Simulation summary

According to HSE06, MgSiAsP [I2₁2₁2₁, No. 24] (m/n superlattice, m = 1, n = 1) has an atomic volume of 22.0 A^3/atom.
At the PBEsol level, CuAgAl₂O₄ [R3̄m, No. 166] (m/n superlattice, m = 2, n = 2) shows an atomic volume of 10.5 A^3/atom.
According to r2SCAN, Si [P43212] has an atomic volume of 18.3 A^3/atom. In experiments on Si (Fd-3m), the volume is 20.02 Å³/atom (300 K, diffraction).
At the HSE06 level, Mg₂Zn₂SSe₃ [P4̄2₁m, No. 113] (m/n superlattice, m = 2, n = 2) shows an atomic volume of 23.7 A^3/atom.
At the PET-OMat-S (machine-learned potential) level, silver indium diselenide (AgInSe₂) [R3̄m, No. 166] shows an atomic volume of 23.0 A^3/atom. In experiments on AgInSe2 (I-42d), the volume is 27.27 Å³/atom (diffraction).
According to r2SCAN, Sn6TeSe [Pmmm] (1 + 1 superlattice) has an atomic volume of 28.8 A^3/atom.
At the BEEF-vdW level, CoPdNi2 [R-3m] shows an atomic volume of 12.4 A^3/atom.
At the PET-OMat-S (machine-learned potential) level, Ni6MnBi [Fm-3m] (1 + 1 superlattice) shows an atomic volume of 12.7 A^3/atom.
At the PBEsol level, LiSmTe2 [R-3m] shows an atomic volume of 28.6 A^3/atom.
At the BEEF-vdW level, SnO2 [P42/nmc] shows an atomic volume of 12.1 A^3/atom. Measurements on SnO2 (P42/mnm) find a volume of 11.91 Å³/atom (diffraction).
According to r2SCAN, K2BrCl [P4/nmm] (2 + 2 superlattice) has an atomic volume of 33.7 A^3/atom.
At the r2SCAN+D3(BJ) level, Al₂SeSBr₂ [Pm, No. 6] shows an atomic volume of 26.0 A^3/atom.
According to PET-OMAD-S (machine-learned potential), MoSi2-type Au2Al [I4/mmm] has an atomic volume of 16.1 A^3/atom.
According to r2SCAN, NaCuClI [P3m1] has an atomic volume of 28.7 A^3/atom.
At the SG4 level, CaMg₂Sb₂ [I4/mmm, No. 139] shows an atomic volume of 27.1 A^3/atom. When CaMg2Sb2 (P-3m1) is measured, the volume is 28.51 Å³/atom (diffraction).
According to PBEsol, RuIrNi₄Al₂C [P4mm, No. 99] (m/n superlattice, m = 1, n = 1) has an atomic volume of 11.5 A^3/atom.
According to r2SCAN-L, CrMoP₂ [P6̄m2, No. 187] (m/n superlattice, m = 4, n = 4) has an atomic volume of 13.5 A^3/atom.
At the BEEF-vdW level, ZrCu [Cmmm, No. 65] (remark: doubtful: it relaxed to a cell whose proportions differ from the given one's by over 8%) shows an atomic volume of 17.7 A^3/atom.
At the r2SCAN level, NbVFe [Pmmn, No. 59] (m/n superlattice, m = 2, n = 2) shows an atomic volume of 13.7 A^3/atom.
At the vdW-DF-C09 level, Cu6InSn [P4/nmm] (2 + 2 superlattice) shows an atomic volume of 13.9 A^3/atom.
At the r2SCAN level, AgAuZnGeTe₄ [I4̄, No. 82] (m/n superlattice, m = 1, n = 1) shows an atomic volume of 30.2 A^3/atom.
According to r2SCAN, SrCeN₂ [R3̄m, No. 166] has an atomic volume of 17.2 A^3/atom. Experimentally, SrCeN2 (R-3m) has a volume of 17.00 Å³/atom (diffraction).
According to r2SCAN+rVV10, Na2GeO3 [Cmc21] has an atomic volume of 13.5 A^3/atom. In experiments on it, the volume is 13.78 Å³/atom (diffraction).
At the HSE06 level, Ir₃Co [I4/mmm, No. 139] (remark: doubtful) shows an atomic volume of 13.6 A^3/atom.